Calculated properties

* ZrWRe2N6 [R3]: DFT-r2SCAN volume 11 Å³/atom
* hexagonal ZrO [P-62m]: DFT-r2SCAN volume 13 Å³/atom; vs observed: ZrO (Fm-3m): volume = 12.33 Å³/atom (diffraction)
* ScZr7N8 [P-6m2]: r²SCAN+rVV10 volume 12 Å³/atom
* Y3N2Te [P6_3/mmc]: DFT-r2SCAN volume 19 Å³/atom
* RbInSn3Ge2 [Pc]: DFT-r2SCAN volume 32 Å³/atom
* TlB4N4 [P2/m]: r²SCAN+rVV10 volume 12 Å³/atom
* Ba6Mn5O13 [C2]: DFT-r2SCAN volume 16 Å³/atom
* Bi4Ni2O9 [Pna2_1]: r²SCAN+U volume 13 Å³/atom
* Fe3NiPbSb12 [R-3], no spin: DFT-r2SCAN volume 23 Å³/atom
* Fe7Ga5Al19 [Pm]: DFT-r2SCAN volume 14 Å³/atom
* CoCuAl3 [P-3m1]: DFT-r2SCAN volume 14 Å³/atom
* NiGaGe [F-43m]: DFT-r2SCAN volume 15 Å³/atom
* Mg3BiSb5 [I2_12_12_1]: r²SCAN+rVV10 volume 31 Å³/atom
* π-tin(II) selenide [P2_13]: DFT-PBEsol volume 26 Å³/atom; vs observed: SnSe (Fm-3m): volume = 27.27 Å³/atom (diffraction)
* ZnGaGeN3 [P2_1]: DFT-r2SCAN volume 11 Å³/atom
* Cs4SnO4 [P-43n]: DFT-r2SCAN volume 25 Å³/atom; vs observed: Cs4SnO4 (P21/c): volume = 25.88 Å³/atom (diffraction)